First-principles data

Formula & Space group & System & Theory & Remark & Volume [Å³/atom] & observed \\
\hline
Hg5SeTe4 & I-4m2 & - & SevenNet-l3i5 (machine-learned potential) & - & 36 & - \\
ScNiO$_{3}$ & R3c, rhombohedral & - & MACE-MPA-0 (machine-learned potential) & - & 11 & - \\
Ba$_{2}$Zn$_{7}$Cd & P-4m2, tetragonal & -2% [110] uniaxial strain & SevenNet-0 (machine-learned potential) & - & 23 & - \\
Ta$_{2}$WAl & P4/mmm, tetragonal & - & optPBE-vdW & - & 17 & - \\
Ca$_{2}$Cu & Pnma, orthorhombic & - & LDA & - & 27 & - \\
Sc$_{4}$In$_{3}$N$_{7}$ & I4/mmm, tetragonal & - & PBEsol & - & 12 & - \\
LiFeC$_{2}$O$_{6}$ & R-3, rhombohedral & - & PBEsol & not the ground state & 9 & - \\
C$_{14}$H$_{22}$CuN$_{4}$ & P-1, triclinic & under 0.5 GPa pressure & r2SCAN+D3(BJ) & - & 8 & C14H22CuN4 (P-1) at ambient pressure: volume 8.91 Å³/atom (173 K, diffraction) \\
8H-SiC & P63mc & -1.6% biaxial strain in the (11-20) plane & CHGNet 0.3.0 (machine-learned potential) & - & 10 & unstrained SiC (8-layer polytype, P63mc): volume 10.34 Å³/atom (diffraction) \\
La$_{2}$Li$_{2}$HfZrPt$_{4}$ & C222, orthorhombic & - & SevenNet-0 (machine-learned potential) & - & 21 & - \\
Sn$_{2}$Co$_{4}$CuMn & P4/mmm & - & HISS & doubtful: it relaxed to a cell whose proportions differ from the given one's by over 8% & 15 & - \\
CdZn$_{2}$SeTe$_{2}$ & P3m1, trigonal & -0.75% [11-20] uniaxial strain & WC & - & 28 & - \\